DFT results

Task: estimate the r2SCAN meta-GGA result for cubic calcium titanium oxide (optimized from Pm-3m input geometry).
Answer: formation energy -3.43 eV/atom
In experiments on CaTiO3 (Pnma), the formation enthalpy is -1661 kJ/mol (298 K, Kubaschewski's thermochemical tables).

Q: What does DFT (PBE) give for ordered In0.75Ga0.25Te (I-42m, tetragonal) (remark: doubtful: it includes the strain energy of another functional's geometry)?
A: The formation energy is -0.27 eV/atom.

Task: estimate the DFT (PBE) result for Zr2Ni2In (P4/mbm, tetragonal).
Answer: formation energy -0.52 eV/atom

Task: estimate the SevenNet-0 (machine-learned potential) result for SrSnO2S (P4/mmm).
Answer: formation energy -1.63 eV/atom

Q: What does DFT (PBEsol) give for ordered KTa0.5Nb0.5O3 (Fm-3m, cubic)?
A: The formation energy is -2.67 eV/atom.

Task: estimate the r2SCAN+D3(BJ) result for Zr3TiSnAl3 (Pm, monoclinic).
Answer: formation energy -0.46 eV/atom

Task: estimate the r2SCAN meta-GGA result for AlNO4 (P2_1, monoclinic) (remark: doubtful: it includes the strain energy of another functional's geometry).
Answer: formation energy -1.05 eV/atom

Q: What does DFT (PBEsol) give for CuAuRe2O8 (I-4)?
A: The formation energy is -1.09 eV/atom.